Computed values

With DFT (PBE), we obtain for the (100) surface of BaLiTeF (P4/nmm) (film 8.9 angstroms in thickness) an IP of 3.85 eV.

Calculations on the (100) surface of matlockite-type BaFCl (P4/nmm) (film 11.1 angstroms in thickness) with vdW-DF-cx yield an IP of 5.92 eV.

Calculations on the (100) surface of Cd2SSe (Pmn21) (6.3 Å film) with HSE06@PBE yield an IP of 6.36 eV.

With PBE+U, we obtain for the (112̄0) surface of O3-sodium cobalt oxide (R3̄m) (film 5.8 angstroms in thickness) an IP of 3.54 eV.

Calculations on the (100) surface of Pb₄SSe₂Te (C2/m) (film 21.3 angstroms in thickness) with DFT (PBEsol) yield an IP of 5.11 eV.

With r2SCAN+rVV10, we obtain for a free-standing 2D crystal of BiSbSe₃ (R3m) (number of layers: 2) (remark: doubtful) an IP of 5.47 eV.

Calculations on the (112̄0) surface of ilmenite sodium antimonate (R3̄) (film 8.0 angstroms in thickness) with r2SCAN meta-GGA yield an IP of 7.21 eV.

Calculations on a free-standing 2D crystal of boron nitride (P6̄m2) (number of layers: 2) with DFT-LDA (remark: doubtful) yield an IP of 6.17 eV.

Calculations on the (100) surface of Ga₃Al₂P₃As₂ (Imm2) (film 3.9 angstroms in thickness) with DFT (PBEsol) yield an IP of 5.52 eV.

Calculations on a free-standing 2D crystal of hexagonal gallium(II) sulfide (number of layers: 4) with DFT-LDA yield an IP of 5.86 eV. When GaS (P63/mmc) is measured, the ionisation energy is 6.5 eV (ultraviolet photoemission in ultrahigh vacuum).

Calculations on a free-standing 2D crystal of copper indium telluride (P4̄m2) (number of layers: 5) with r2SCAN+D3(BJ) yield an IP of 4.51 eV.

With DFT-LDA, we obtain for the (110) surface of chalcopyrite AgGaS2 (I-42d) (7.9 Å film) an IP of 6.14 eV.

With PBE+D3(BJ), we obtain for a sheet of BiSbSeTe2 (R3m) (3 layers) (remark: doubtful) an IP of 4.94 eV.

Calculations on the (112̄0) surface of Al₂PSb (R3m) (film 12.4 angstroms in thickness) with LAK yield an IP of 5.06 eV.

With DFT-LDA, we obtain for the (11-20) surface of ferroelectric LiNbO3 (R3c) (7.8 Å film) an IP of 7.34 eV.

With DFT (PBE), we obtain for the (100) surface of Al₂BN₃ (Cmc2₁) (film 4.5 angstroms in thickness) an IP of 4.51 eV.

With DFT (PBEsol), we obtain for the (112̄0) surface of GaBP₂ (P3m1) (film 5.2 angstroms in thickness) an IP of 5.34 eV.

With HSE06 hybrid DFT, we obtain for a free-standing 2D crystal of As₂Si₃O₉ (P6₃/m) (number of layers: 2) an IP of 7.59 eV.

With DFT (PBE), we obtain for the (001) surface of strontium calcium germanide SrCaGe (Pnma) (film 18.4 angstroms in thickness) an IP of 2.53 eV.

Calculations on the (100) surface of lead cadmium selenide PbCdSe₂ (Pmn2₁) (film 4.0 angstroms in thickness) with HSE06@PBE yield an IP of 5.49 eV.

With DFT (PBEsol), we obtain for the (100) surface of In₂NAs (Pmn2₁) (film 3.9 angstroms in thickness) an IP of 5.02 eV.

With HSE06@PBE, we obtain for a sheet of 1T-SnSe2 (P-3m1) (1 layer) an IP of 6.46 eV.

With PBEsol0, we obtain for the (001) surface of hafnium titanate (P2/c) (film 5.1 angstroms in thickness) an IP of 8.29 eV.

Calculations on the (0001) surface of A-type yttria (film 5.8 angstroms in thickness) with DFT-LDA yield an IP of 6.72 eV.

Calculations on the (10-10) surface of wurtzite InP (P63mc) (14.3 Å film) with DFT-LDA yield an IP of 5.27 eV. Measurements on InP (F-43m) find an ionisation energy of 5.75 eV.

With r2SCAN+rVV10, we obtain for the (001) surface of tetragonal beta-bismuth(III) oxide (film 5.5 angstroms in thickness) an IP of 6.71 eV.

Calculations on the (11-20) surface of Ge3C (P3m1) (3.6 Å film) with vdW-DF-cx yield an IP of 4.52 eV.

With HSE06@PBE, we obtain for a free-standing 2D crystal of In₂SeS (P3̄m1) (number of layers: 3) (remark: doubtful) an IP of 6.26 eV.

With DFT (PBEsol), we obtain for a free-standing 2D crystal of ZrSeS₂ (remark: doubtful) an IP of 5.56 eV.

Calculations on a free-standing 2D crystal of manganese(III) chloride (P3₂12) (number of layers: 2) with DFT-LDA (remark: not the ground state) yield an IP of 6.76 eV.

Calculations on the (0001) surface of hexagonal lanthana (P3̄m1) (film 6.0 angstroms in thickness) with HSE06@PBE yield an IP of 6.66 eV.

Calculations on the (110) surface of fluorite strontium fluoride (Fm3̄m) (film 12.0 angstroms in thickness) with DFT (PBE) yield an IP of 6.02 eV. As measured, SrF2 (Fm-3m) has an ionisation energy of 10.96 eV (printed as work function, counted from valence band top).